Simulation summary

When unstrained Ti (P63/mmc) is measured, the band gap is 0 eV (a metal, no gap). According to DFT (r2SCAN), alpha-Ti (space group P63/mmc) (biaxial ε_∥ = +0.8%, (0001) plane) has a calculated bandgap energy of 0.0 eV.
At the HSEsol level, Y2ScAlO6 (space group P-6m2) shows a calculated bandgap energy of 4.8 eV.
Experiment gives unstrained ZnO (P63mc) a band gap of 3.35 eV (300 K). At the HSE06@PBE level, wurtzite ZnO (space group P63mc) (+2% uniaxial strain along [11-20]) shows a calculated bandgap energy of 2.4 eV.
According to PW91, ordered Ge0.25Si0.75 (space group P3m1) has a calculated bandgap energy of 0.4 eV.
At the DFT (r2SCAN) level, Ag10Cu2Sn3Sb (space group Pm) ([010] axis strained uniaxially by +1.6%) shows a calculated bandgap energy of 0.0 eV.
At the DFT (PBEsol) level, ScInSi2O7 (space group C2) shows a calculated bandgap energy of 3.4 eV.
At the DFT (r2SCAN) level, LiZnB2 (space group P-6m2) (at 6 GPa) shows a calculated bandgap energy of 0.0 eV.
At the hybrid DFT (HSE06) level, TiGe (space group F-43m) shows a calculated bandgap energy of 0.7 eV.
According to GW (G0W0@PBE), ordered Hf0.75Zr0.25O2 (space group P-4m2) has a calculated bandgap energy of 6.1 eV.
At the rSCAN level, YHg (space group Pm-3m) (-2% biaxial strain in the (001) plane) shows a calculated bandgap energy of 0.0 eV.
At the GW (G0W0@PBEsol) level, SiS2 (space group P42/nmc) shows a calculated bandgap energy of 2.8 eV.
Measurements on Cs2PtI6 (Fm-3m) find a band gap of 1.3 eV (powder, experimental gap). At the PBE0 level, Cs2PtI6 (space group Fm-3m) shows a calculated bandgap energy of 1.9 eV.